## Mo₂FeNaO₈ [C2/c]
r2SCAN+U results
linear pressure coefficient of Eg: -27.1 meV/GPa
computed change in band gap per unit volumetric strain: 0.90 eV
computed slope of the minimum direct gap vs. ln(V/V0): 0.85 eV
d(log moment)/d(log volume): 0.02
B: 33.4 GPa

## Sr₈ON₄ [F-43m]
r2SCAN+rVV10 results
linear pressure coefficient of Eg: -22.8 meV/GPa
computed change in band gap per unit volumetric strain: 1.06 eV
computed slope of the minimum direct gap vs. ln(V/V0): -0.08 eV
B: 46.5 GPa

## B20 RuGe [P2₁3]
DFT-r2SCAN results
linear pressure coefficient of Eg: 2.7 meV/GPa
computed change in band gap per unit volumetric strain: -0.50 eV
computed slope of the minimum direct gap vs. ln(V/V0): -1.02 eV
B: 186 GPa

## C₈H₄F₆N₄Zn [P6₄]
r2SCAN+rVV10 results
linear pressure coefficient of Eg: -100 meV/GPa
computed change in band gap per unit volumetric strain: 1.30 eV
computed slope of the minimum direct gap vs. ln(V/V0): 0.75 eV
B: 12.9 GPa

## Nd₂O₂Se [P-3m1]
DFT-r2SCAN results
remark: 4f levels left out
linear pressure coefficient of Eg: 15.6 meV/GPa
computed change in band gap per unit volumetric strain: -1.69 eV
computed slope of the minimum direct gap vs. ln(V/V0): -3.26 eV
B: 108 GPa

## TaSrBaN₃ [C2/c]
DFT-r2SCAN results
linear pressure coefficient of Eg: -14.2 meV/GPa
computed change in band gap per unit volumetric strain: 1.30 eV
computed slope of the minimum direct gap vs. ln(V/V0): 1.30 eV
B: 91.9 GPa

## SnBaSiS₄ [P2₁/m]
r2SCAN+rVV10 results
linear pressure coefficient of Eg: -334 meV/GPa
computed change in band gap per unit volumetric strain: 6.34 eV
computed slope of the minimum direct gap vs. ln(V/V0): 6.53 eV
B: 19.0 GPa

## Ba5SnS6 [C2/m]
r2SCAN+rVV10 results
linear pressure coefficient of Eg: -93.1 meV/GPa
computed change in band gap per unit volumetric strain: 4.50 eV
computed slope of the minimum direct gap vs. ln(V/V0): 4.30 eV
B: 48.3 GPa

## CrAlMgO₄ spinel [Imma]
r2SCAN+U results
linear pressure coefficient of Eg: 9.1 meV/GPa
computed change in band gap per unit volumetric strain: -1.76 eV
computed slope of the minimum direct gap vs. ln(V/V0): -1.61 eV
d(log moment)/d(log volume): 0.18
B: 193 GPa

## C₉H₁₃ClNO₂P [P-1]
r2SCAN+rVV10 results
linear pressure coefficient of Eg: -91.2 meV/GPa
computed change in band gap per unit volumetric strain: 0.85 eV
computed slope of the minimum direct gap vs. ln(V/V0): 0.78 eV
B: 9.4 GPa

## AcRhTeO6 [P312]
DFT-r2SCAN results
linear pressure coefficient of Eg: 25.3 meV/GPa
computed change in band gap per unit volumetric strain: -3.53 eV
computed slope of the minimum direct gap vs. ln(V/V0): -1.95 eV
B: 140 GPa

## Ag2CdGeTe4 [I-42m]
r2SCAN+rVV10 results
linear pressure coefficient of Eg: 42.6 meV/GPa
computed change in band gap per unit volumetric strain: -1.98 eV
computed slope of the minimum direct gap vs. ln(V/V0): -1.98 eV
B: 46.5 GPa

## CaMgF4 [P4/nbm]
DFT-r2SCAN results
linear pressure coefficient of Eg: 76.0 meV/GPa
computed change in band gap per unit volumetric strain: -6.25 eV
computed slope of the minimum direct gap vs. ln(V/V0): -6.29 eV
B: 82.2 GPa

## Ba2TaMoN5 [Cmc21]
DFT-r2SCAN results
linear pressure coefficient of Eg: 2.9 meV/GPa
computed change in band gap per unit volumetric strain: -0.26 eV
computed slope of the minimum direct gap vs. ln(V/V0): -0.73 eV
B: 88.9 GPa

## FeMgCa₂Si₄O₁₂ [C2]
r2SCAN+U results
linear pressure coefficient of Eg: 14.5 meV/GPa
computed change in band gap per unit volumetric strain: -1.62 eV
computed slope of the minimum direct gap vs. ln(V/V0): -1.63 eV
d(log moment)/d(log volume): 0.00
B: 111 GPa

## AlFe₂O₄ [P4₁22]
r2SCAN+U results
linear pressure coefficient of Eg: -14.4 meV/GPa
computed change in band gap per unit volumetric strain: 2.73 eV
computed slope of the minimum direct gap vs. ln(V/V0): 2.05 eV
d(log moment)/d(log volume): 0.14
B: 190 GPa

## Rb₇SmFe₆O₃₄P₈ [P-1]
r2SCAN+U results
remark: 4f levels left out; 4f moments left out
linear pressure coefficient of Eg: 33.1 meV/GPa
computed change in band gap per unit volumetric strain: -1.67 eV
computed slope of the minimum direct gap vs. ln(V/V0): -1.67 eV
d(log moment)/d(log volume): 0.00
B: 50.5 GPa

## ordered W₀.₇₅Mo₀.₂₅TeSe [P3m1]
r2SCAN+rVV10 results
linear pressure coefficient of Eg: 45.6 meV/GPa
computed change in band gap per unit volumetric strain: -1.66 eV
computed slope of the minimum direct gap vs. ln(V/V0): -1.66 eV
B: 36.4 GPa

## BaZrSi3O9 [P-6c2]
DFT-r2SCAN results
linear pressure coefficient of Eg: 48.0 meV/GPa
computed change in band gap per unit volumetric strain: -5.26 eV
computed slope of the minimum direct gap vs. ln(V/V0): -5.71 eV
B: 109 GPa

## In₃O₇P [R3m]
DFT-r2SCAN results
linear pressure coefficient of Eg: 65.9 meV/GPa
computed change in band gap per unit volumetric strain: -7.25 eV
computed slope of the minimum direct gap vs. ln(V/V0): -7.25 eV
B: 110 GPa

## CrSrF₆ [C2/m]
r2SCAN+U results
linear pressure coefficient of Eg: -11.8 meV/GPa
computed change in band gap per unit volumetric strain: 0.80 eV
computed slope of the minimum direct gap vs. ln(V/V0): 0.80 eV
d(log moment)/d(log volume): 0.08
B: 67.9 GPa

## C₁₄H₁₀BrNS [P-1]
r2SCAN+rVV10 results
linear pressure coefficient of Eg: -78.8 meV/GPa
computed change in band gap per unit volumetric strain: 0.96 eV
computed slope of the minimum direct gap vs. ln(V/V0): 1.00 eV
B: 12.1 GPa

## SrCaCoN2 [C2/m]
DFT-r2SCAN results
linear pressure coefficient of Eg: -26.9 meV/GPa
computed change in band gap per unit volumetric strain: 0.97 eV
d(log moment)/d(log volume): -0.06
B: 35.9 GPa

## C₃₂H₂₆N₂O₂S₄ [P-1]
r2SCAN+rVV10 results
linear pressure coefficient of Eg: -47.6 meV/GPa
computed change in band gap per unit volumetric strain: 0.54 eV
computed slope of the minimum direct gap vs. ln(V/V0): 0.54 eV
B: 11.3 GPa

## Ge₃N₄ [I-43d]
DFT-r2SCAN results
linear pressure coefficient of Eg: 56.7 meV/GPa
computed change in band gap per unit volumetric strain: -11.7 eV
computed slope of the minimum direct gap vs. ln(V/V0): -11.3 eV
B: 206 GPa
experiment: Ge3N4 (Fd-3m): bulk modulus 322 GPa (laser ultrasonics)

## Zn₃CaCs₄F₁₂ [R-3m]
DFT-r2SCAN results
linear pressure coefficient of Eg: 92.0 meV/GPa
computed change in band gap per unit volumetric strain: -4.67 eV
computed slope of the minimum direct gap vs. ln(V/V0): -4.66 eV
B: 50.8 GPa

## Li₄TeO₅ [P-1]
DFT-r2SCAN results
linear pressure coefficient of Eg: 44.3 meV/GPa
computed change in band gap per unit volumetric strain: -3.59 eV
computed slope of the minimum direct gap vs. ln(V/V0): -4.46 eV
B: 81.1 GPa

## Cs₂NaMnC₆N₆ [P2₁/c]
DFT-r2SCAN results
linear pressure coefficient of Eg: -22.9 meV/GPa
computed change in band gap per unit volumetric strain: 0.45 eV
computed slope of the minimum direct gap vs. ln(V/V0): 0.45 eV
d(log moment)/d(log volume): -0.03
B: 19.8 GPa

## InAuTe₂ [I-42m]
r2SCAN+rVV10 results
linear pressure coefficient of Eg: 23.5 meV/GPa
computed change in band gap per unit volumetric strain: -0.52 eV
computed slope of the minimum direct gap vs. ln(V/V0): -0.44 eV
B: 22.2 GPa

## C16H20Gd2O20S2 [P-1]
r2SCAN+rVV10 results
linear pressure coefficient of Eg: -55.2 meV/GPa
computed change in band gap per unit volumetric strain: 1.54 eV
computed slope of the minimum direct gap vs. ln(V/V0): 1.37 eV
d(log moment)/d(log volume): 0.00
B: 27.9 GPa

## W₃Te₂Se₄ [P3m1]
r2SCAN+rVV10 results
linear pressure coefficient of Eg: 56.2 meV/GPa
computed change in band gap per unit volumetric strain: -1.90 eV
computed slope of the minimum direct gap vs. ln(V/V0): -1.90 eV
B: 33.8 GPa

## AgLaSrS₃ [Cmcm]
r2SCAN+rVV10 results
linear pressure coefficient of Eg: -17.4 meV/GPa
computed change in band gap per unit volumetric strain: 0.90 eV
computed slope of the minimum direct gap vs. ln(V/V0): 0.12 eV
B: 51.4 GPa